Simulation summary

With r2SCAN, we obtain for WTeO5 (P2_1) an E_form of -1.75 eV/atom.
With r2SCAN+rVV10, we obtain for K3NaPd2As4 (Pmmn) a density ρ of 4.22 g/cm^3, an energy above the convex hull of competing phases of -9 meV per atom and an E_coh of 3.10 eV/atom.
With r2SCAN, we obtain for FePbAs (Pmma) an E_form of 0.05 eV/atom.
With r2SCAN, we obtain for SiB2O5 (P1) a mean atomic volume of 13.6 Å³ per atom.
With r2SCAN+D4, we obtain for Li2SiO3 (Cmc21) a density ρ of 2.58 g/cm^3 and an energy above the convex hull of competing phases of -44 meV per atom. Experimentally, it has a density of 2.48 g/cm³.
With r2SCAN+rVV10, we obtain for CuTeCl (C2) a magnetic moment of 0.00 μ_B/atom.
Calculations on LiSi2N3 (Cmc2_1) with a fit to the RPA's screening (on r2SCAN's bands) yield an inverse screening length of 1.42 Å⁻¹.
Calculations on MgAl2S4 (I-4) with PBE yield a mean atomic volume of 22.6 Å³ per atom. In experiments on MgAl2S4 (Pnma), the volume is 19.10 Å³/atom (diffraction).
With DD-r2SCANH with spin-orbit coupling, we obtain for Pb7Th3Si6O25 (P1) a DD-r2SCANH minimum direct gap minus fundamental gap of 0.24 eV.
With GW (G0W0 from r2SCAN), we obtain for MoSBr (F-43m) (start: r²SCAN) a calculated bandgap energy of 1.76 eV.
With r2SCAN, we obtain for Cs2CrMoS4 (C2) a largest atomic magnetic moment of 3.15 μ_B, a saturation magnetization of 0.00 T and a lowest energy among non-FM spin configurations, referenced to FM of -2 meV per magnetic atom.
Calculations on MnAlSi (P4/nmm) with PBE yield a density ρ of 4.97 g/cm^3 and an E_coh of 4.36 eV/atom.